compound  space group  system  functional  remark  result  lab value
MoBr4  C2/m  +1.6% uniaxial strain along [001]  HISS  -  max. atomic spin moment m$_{s}$ 0.943 μB  -
HNiOF  R3m  spins up-up-down-down  DFT (r2SCAN)  -  max. atomic spin moment m$_{s}$ 1.720 μB; magnetic energy difference E − E(FM start) -5.777 meV per Ni atom  -
orthorhombic NiCN$_{2}$  Cmcm  -  DFT (r2SCAN)  -  max. atomic spin moment m$_{s}$ 1.486 μB  -
tetragonal CeLuK$_{2}$F$_{8}$  P4/mmm  -  BEEF-vdW  -  max. atomic spin moment m$_{s}$ 0.978 μB  -
tetragonal SrMnSn  P4/nmm  at 0.5 GPa  hybrid DFT (HSE06)  -  max. atomic spin moment m$_{s}$ 4.321 μB  -
monoclinic CaCoF$_{5}$  C2/m  -  TASK  -  max. atomic spin moment m$_{s}$ 3.292 μB  -
defect chalcopyrite MnGa$_{2}$Se$_{4}$  -  -  DFT (PBEsol)  -  max. atomic spin moment m$_{s}$ 4.061 μB; median optical excitation energy 4.392 eV  ordered moment 4.8 μB (for Mn, neutron powder diffraction at 4.2 and 3 K)
perovskite KNiF$_{3}$  Pm-3m  +1.5% biaxial strain in the (001) plane, other dimensions held  WC  -  max. atomic spin moment m$_{s}$ 1.560 μB  unstrained KNiF3 (perovskite, Pm-3m): ordered moment 1.9 μB (for Ni, neutron diffraction)
monoclinic MgVF$_{6}$  C2/m  -2% biaxial strain in the (100) plane  DFT (PBEsol)  -  max. atomic spin moment m$_{s}$ 0.899 μB; strain energy per atom 2.876 meV/atom; average in-plane stress (tensile positive) -1.800 GPa  -
tetragonal CoCuO$_{4}$  I4$_{1}$md  at 12 GPa  HSE03  -  max. atomic spin moment m$_{s}$ 0.873 μB  -
monoclinic Mg$_{2}$Mn$_{2}$S$_{3}$Se  Cm  +1% uniaxial strain along [001]  TASK  -  max. atomic spin moment m$_{s}$ 4.509 μB  -
K2FeF5  P4/mmm  -  B1WC  -  max. atomic spin moment m$_{s}$ 4.235 μB  K2FeF5 (Pna21): ordered moment 3 μB (for Fe, extrapolated to 0 K)
tetragonal CrO  P4$_{2}$/mmc  -  TASK  -  max. atomic spin moment m$_{s}$ 3.567 μB  -
Sr4CrFeO6  C2/m  +1.6% uniaxial strain along [001]  vdW-DF2  -  max. atomic spin moment m$_{s}$ 3.257 μB  -
cubic Rb$_{2}$NaFeBr$_{6}$  Fm-3m  -  DFT (r2SCAN)  not the ground state  max. atomic spin moment m$_{s}$ 4.002 μB  -
trigonal Eu$_{2}$H$_{3}$Cl  P-3m1  +0.8% biaxial strain in the (0001) plane  PBEsol+SOC  -  max. atomic spin moment m$_{s}$ 6.585 μB; largest single-atom μ$_{orb}$ (magnitude) 0.113 μB  -
orthorhombic Mg$_{2}$VO$_{3}$  Immm  +1% uniaxial strain along [010]  hybrid DFT (HSE06)  -  max. atomic spin moment m$_{s}$ 2.586 μB; strain energy per atom 0.849 meV/atom; σ (uniaxial, tension positive) 3.020 GPa  -
cubic Rb$_{2}$CoF$_{6}$  Fm-3m  -2.4% uniaxial strain along [001]  r²SCAN+rVV10  -  max. atomic spin moment m$_{s}$ 3.463 μB; strain energy per atom 0.652 meV/atom; σ (uniaxial, tension positive) -0.525 GPa  -
tetragonal UNCl  P4/nmm  -  hybrid DFT (HSE06)  -  max. atomic spin moment m$_{s}$ 1.576 μB  -
TiNiPb  F-43m  on the lattice of TiPtPb  SCAN  -  max. atomic spin moment m$_{s}$ 0.000 μB  -
Zr2Mn6B  Fm-3m  spins parallel  AM05  -  max. atomic spin moment m$_{s}$ 1.801 μB  -
triclinic Ca$_{2}$IrBiO$_{6}$  P-1  on the lattice of Sr2IrBiO6  hybrid DFT (HSE06)  -  max. atomic spin moment m$_{s}$ 1.052 μB  -
rhombohedral BiGa$_{2}$FeO$_{6}$  R3  -  DFT-LDA  not the ground state  max. atomic spin moment m$_{s}$ 3.870 μB  -
rhombohedral Cd$_{2}$CrAl$_{3}$O$_{8}$  R-3m  -  HLE17  -  max. atomic spin moment m$_{s}$ 3.068 μB  -
cubic RbFeCl3  #221  -1.5% strain applied along the [001] axis  SCAN+rVV10  -  max. atomic spin moment m$_{s}$ 3.488 μB  unstrained RbFeCl3 (P63/mmc): ordered moment 2 μB (for Fe, 1.6 K, neutron powder diffraction)
triclinic C$_{12}$H$_{11}$Cl$_{3}$CoN$_{6}$  P-1  at 3 GPa  PBEsol+SOC  -  max. atomic spin moment m$_{s}$ 2.383 μB; largest single-atom μ$_{orb}$ (magnitude) 0.167 μB  -
La2MnZnAs2S2  P-4m2  -  DFT (r2SCAN)  -  max. atomic spin moment m$_{s}$ 4.035 μB  -
Sr2HfIrO6  No. 12  -  hybrid DFT (HSE06)  -  max. atomic spin moment m$_{s}$ 0.581 μB  -
NaCl-type NpBi  -  -  DFT (r2SCAN)  -  max. atomic spin moment m$_{s}$ 3.914 μB  ordered moment 2.42 μB (for Np)
cubic K$_{2}$ReCl$_{6}$  -  -  hybrid DFT (HSE06)  not the ground state  max. atomic spin moment m$_{s}$ 2.613 μB  ordered moment 2.7 μB (for Re, neutron diffraction)
rhombohedral MgLa$_{2}$CrO$_{6}$  R-3  -  HSE12s  -  max. atomic spin moment m$_{s}$ 2.000 μB  -
orthorhombic FeZn$_{3}$O$_{4}$  Amm2  spins parallel  PBEsol+U  -  max. atomic spin moment m$_{s}$ 3.749 μB  -